{"compound": "rhombohedral TaNb3Co8", "space_group": "R3m", "system": "+1% (0001) biaxial strain", "method": "DFT (PBE)", "volume [Å³ per atom]": 13}
{"compound": "half-Heusler ZrNiSn", "space_group": "F-43m", "measured": "volume = 19.04 Å³/atom (diffraction)", "method": "PET-MAD-S 1.6 (machine-learned potential)", "volume [Å³ per atom]": 19}
{"compound": "orthorhombic AlB3N4", "space_group": "Imm2", "method": "MACE-MPA-0+D3(BJ) (machine-learned potential)", "volume [Å³ per atom]": 9}
{"compound": "33R-SiC", "system": "uniaxial strain ε = -2% along [1-100]", "measured": "unstrained SiC (P3m1): volume = 10.34 Å³/atom (diffraction)", "method": "EDIP (force field)", "volume [Å³ per atom]": 10}
{"compound": "cubic Ni2CuSn", "space_group": "Fm-3m", "system": "uniaxial strain ε = +1.2% along [111]", "measured": "unstrained Ni2CuSn (Fm-3m): volume = 13.05 Å³/atom (diffraction)", "method": "PET-MAD-S 1.6 (machine-learned potential)", "volume [Å³ per atom]": 13}
{"compound": "La4Ti3O12", "space_group": "R-3", "measured": "volume = 12.33 Å³/atom (diffraction)", "method": "MACE-MPA-0 (machine-learned potential)", "volume [Å³ per atom]": 13}
{"compound": "orthorhombic SrCaTiSnO6", "space_group": "Pmmm", "system": "at 5 gigapascals", "method": "rigid-ion Morse (force field)", "volume [Å³ per atom]": 12}
{"compound": "SrInVO4", "space_group": "I4mm", "system": "at 2.5 GPa", "method": "DFT (PBEsol)", "volume [Å³ per atom]": 13}
{"compound": "spinel CoCr2O4", "system": "-2.4% (001) biaxial strain", "measured": "unstrained CoCr2O4 (Fd-3m): volume = 10.34 Å³/atom (diffraction)", "method": "rigid-ion Morse (force field)", "volume [Å³ per atom]": 10}
{"compound": "hexagonal NbCrSi", "space_group": "P-62m", "system": "uniaxial strain ε = -0.8% along [11-20]", "method": "PET-OMat-S (machine-learned potential)", "volume [Å³ per atom]": 14}
{"compound": "tetragonal KCdSb", "space_group": "P4/nmm", "system": "uniaxial strain ε = +1.5% along [110]", "method": "r2SCAN meta-GGA", "volume [Å³ per atom]": 32}
{"compound": "YNi2B2C", "space_group": "I4/mmm", "system": "+1% biaxial strain in the (001) plane", "method": "DFT (PBE)", "volume [Å³ per atom]": 11}
{"compound": "monoclinic SnSi4C", "space_group": "Cm", "system": "-0.75% (010) biaxial strain", "method": "MACE-MPA-0 (machine-learned potential)", "volume [Å³ per atom]": 20}
{"compound": "tetragonal PbFeZr2O6", "space_group": "P4/mmm", "method": "MACE-MPA-0 (machine-learned potential)", "volume [Å³ per atom]": 15}
{"compound": "hexagonal Na3Cl2Br", "space_group": "P-6m2", "method": "PBE+D3(BJ)", "volume [Å³ per atom]": 23}
{"compound": "orthorhombic Hf2ZrGeO8", "space_group": "Pmm2", "method": "DFT (PBE)", "volume [Å³ per atom]": 11}
{"compound": "hexagonal TaNbC2", "space_group": "P-6", "system": "at 4 gigapascals", "method": "DFT (PBE)", "volume [Å³ per atom]": 12}
{"compound": "monoclinic InAl3N4", "space_group": "Cm", "method": "PET-MAD-S 1.6 (machine-learned potential)", "volume [Å³ per atom]": 12}
{"compound": "tetragonal Ce2TeS", "space_group": "P4/mmm", "method": "DFT (PBEsol)", "volume [Å³ per atom]": 26}
{"compound": "Cd3ZnSe4", "space_group": "P-43m", "method": "optB86b-vdW", "volume [Å³ per atom]": 27}
{"compound": "cubic Pd3Hg", "space_group": "Pm-3m", "method": "DFT (PBEsol)", "volume [Å³ per atom]": 16}
{"compound": "Fe7Co", "space_group": "Immm", "system": "+1% biaxial strain in the (001) plane", "method": "MEAM (force field)", "volume [Å³ per atom]": 12}
{"compound": "4H diamond (C)", "space_group": "P63/mmc", "measured": "C (Fd-3m): volume = 5.67 Å³/atom (293 K, diffraction)", "method": "DFT (PBE)", "volume [Å³ per atom]": 6}
{"compound": "orthorhombic WMoGe2Si2", "space_group": "Amm2", "method": "DFT (PBE)", "volume [Å³ per atom]": 15}
{"compound": "NaTl-type LiZn", "measured": "volume = 15.14 Å³/atom (diffraction)", "method": "DFT (PBE)", "volume [Å³ per atom]": 15}
{"compound": "hexagonal KSrCO3F", "space_group": "P-6m2", "measured": "volume = 16.07 Å³/atom (293 K, diffraction)", "method": "DFT (PBE)", "volume [Å³ per atom]": 17}
{"compound": "hexagonal SiGe", "space_group": "P63/mmc", "method": "DFT (PBE)", "volume [Å³ per atom]": 18}
{"compound": "tetragonal BaTiO3", "system": "uniaxial strain ε = -1% along [001]", "measured": "unstrained BaTiO3 (P4mm): volume = 12.85 Å³/atom (diffraction)", "method": "vdW-DF-C09", "volume [Å³ per atom]": 13}
{"compound": "trigonal Ru3Ni5Ge2Si2", "space_group": "P3m1", "method": "PET-OMat-S (machine-learned potential)", "volume [Å³ per atom]": 12}
{"compound": "hexagonal CdTe", "space_group": "P6422", "system": "uniaxial strain ε = +2% along [0001]", "measured": "unstrained CdTe (F-43m): volume = 34.01 Å³/atom (diffraction)", "method": "PET-MAD-S 1.6 (machine-learned potential)", "volume [Å³ per atom]": 31}
{"compound": "Cd5S3Se2", "space_group": "R3m", "method": "DFT (PBEsol)", "volume [Å³ per atom]": 26}
{"compound": "trigonal Cu3Zn3OS5", "space_group": "P3m1", "system": "at 2 gigapascals", "method": "PBE+D3(BJ)", "volume [Å³ per atom]": 17}